Computed values

compound, space group, case, theory, result, measured
CdSnO2, "P4/nmm, #129", at p = 6 GPa, r2SCAN meta-GGA, a-axis lattice constant 4.018 Å; unit-cell parameter c 9.047 Å; density ρ 5.982 g/cm3; average nearest-neighbor distance 2.204 Å; shortest Sn–X distance (X in the first shell) 2.252 Å; maximum first-shell bond length around tin 2.252 Å, -
Ba3ZrSn2O9, "Cmmm, #65", -, GGA-PBE, a-axis lattice constant 5.934 Å; b-axis lattice constant 17.80 Å; unit-cell parameter c 4.219 Å; density ρ 6.593 g/cm3; average nearest-neighbor distance 2.266 Å, -
titanium arsenide, "P6_3/mmc, #194", (0001) in-plane biaxial strain of -1%, GGA-PBE, a-axis lattice constant 3.614 Å; unit-cell parameter c 12.21 Å; density ρ 5.905 g/cm3; average nearest-neighbor distance 2.559 Å; shortest As–X distance (X in the first shell) 2.532 Å; maximum first-shell bond length around arsenic 2.640 Å, "unstrained TiAs (B_i, P63/mmc): a = 3.64, c = 12.05 Å"
GaAlN2, "R-3m, #166", -, GGA-PBEsol, a-axis lattice constant 2.925 Å; unit-cell parameter c 14.33 Å; density ρ 5.849 g/cm3; average nearest-neighbor distance 2.055 Å; shortest Ga–X distance (X in the first shell) 2.098 Å; maximum first-shell bond length around gallium 2.098 Å, -
ZnSiO3, C2/m, +2% uniaxial strain along [010], GGA-PBE, a-axis lattice constant 12.18 Å; b-axis lattice constant 2.908 Å; unit-cell parameter c 5.828 Å; density ρ 4.734 g/cm3; average nearest-neighbor distance 1.773 Å; shortest Si–X distance (X in the first shell) 1.664 Å, "unstrained ZnSiO3 (ilmenite, R-3): density 5.253 g/cm³ (X-ray density, powder X-ray diffraction)"
SnGe5Si2, "Cm, #8", -, GGA-PBE, a-axis lattice constant 8.200 Å; b-axis lattice constant 8.193 Å; unit-cell parameter c 7.072 Å; density ρ 4.609 g/cm3; average nearest-neighbor distance 2.442 Å; angle β between the conventional lattice vectors a and c 125.3 deg, -
Li2MnZrF8, I-4, -, PBE+U, a-axis lattice constant 5.104 Å; unit-cell parameter c 10.43 Å, "a = 5.052, c = 10.327 Å (Li2CaUF8 type, tetragonal)"
K5SnAs3, "P2_1/c, #14", (001) in-plane biaxial strain of +1%, GGA-PBEsol, a-axis lattice constant 9.299 Å; b-axis lattice constant 8.340 Å; unit-cell parameter c 17.67 Å; density ρ 3.071 g/cm3; average nearest-neighbor distance 3.026 Å; shortest As–X distance (X in the first shell) 2.636 Å, "K5SnAs3 (P21/c): a = 9.219 Å (single crystal, 293 K, single-crystal X-ray diffraction, on the paper's own axes)"